DFT results

ZrSn2S3Se3 in No. 156, -0.5% biaxial strain in the (0001) plane | r2SCAN+D3(BJ) | theoretical minimum direct energy gap 1.152 eV
Pb4GeTe5 in I4/mmm | PBEsol | polycrystalline shear modulus in the Voigt-Reuss-Hill approximation 28.51 GPa | Young's modulus E in the Hill approximation 70.76 GPa | elastic tensor component C11 82.92 GPa | elastic tensor component C12 50.38 GPa | elastic tensor component C13 3.18 GPa
ilmenite-type zinc metatitanate in No. 148, +2.25% uniaxial strain along [0001], other dimensions held | r2SCAN (remark: without LO-TO splitting) | highest-frequency Γ mode without LO–TO splitting 693 cm-1
Nb2W3Mo4 in No. 164 | HSE06 | mean atomic volume 16.0 Å³/atom
MgZnSi2Sb3P in No. 1 | r2SCAN (remark: without LO-TO splitting) | highest-frequency Γ mode without LO–TO splitting 428 cm-1
Mg3Ir2Cu in No. 65 | PBEsol | density of states N(E) averaged over approximately EF ± 0.2 eV 0.237 states/eV per atom | polycrystalline shear modulus in the Voigt-Reuss-Hill approximation 63.03 GPa | Young's modulus E in the Hill approximation 162.3 GPa | ν_VRH 0.287 | vL (polycrystal) 4.637 km s⁻¹ | polycrystalline transverse sound velocity 2.533 km s⁻¹
K4SSe in No. 123 | PBEsol | E_form -1.08 eV per atom
AgGaGeO4 in No. 82 | HSE06 | theoretical minimum direct energy gap 3.317 eV
Sn4PN7 in No. 146 | PET-OMAD-S (machine-learned potential) | mean atomic volume 12.2 Å³/atom
Sr2CaSnTeSe3 in No. 6 | PBEsol | harmonic average of the effective mass of holes over crystal directions 0.621 m_0 | polycrystalline shear modulus in the Voigt-Reuss-Hill approximation 26.49 GPa | Young's modulus E in the Hill approximation 66.64 GPa | highest Gamma-point phonon wavenumber of the calculated cell 207.0 cm-1 | mixing energy relative to Sr2CaSnTe4 and Sr2CaSnSe4 in the P2/m structure 19.28 meV/atom | ν_VRH 0.258
In4P3Sb in No. 156 | MACE-MPA-0 (machine-learned potential) (remark: without LO-TO splitting) | highest-frequency Γ mode without LO–TO splitting 322 cm-1
AlAsO4 in I-4 | TASK | theoretical minimum direct energy gap 6.769 eV
CuGaI4 in No. 82, at 0.5 GPa | PBEsol | mean atomic volume 33.8 Å³/atom; vs lab value: CuGaI4 (I-4) at ambient pressure: volume 35.91 Å³/atom (diffraction)
RbSrH2F in No. 123 | WC | K0 28 GPa
PtCd5 in No. 189, on the lattice of PtAg5 | PBEsol | phonon resistivity ρph perpendicular to c at T = 300 K 4.452 micro-ohm cm | c-axis resistivity due to electron-phonon scattering at 300 K 3.728 micro-ohm cm | electron-phonon coupling constant λ 0.197 | electron mean free path λ (300 K) 24.77 nm
GaIBr in No. 12 | rVV10 | mean nearest-neighbor distance dNN(I) 2.556 angstrom | mean nearest-neighbor distance dNN(Br) 2.546 angstrom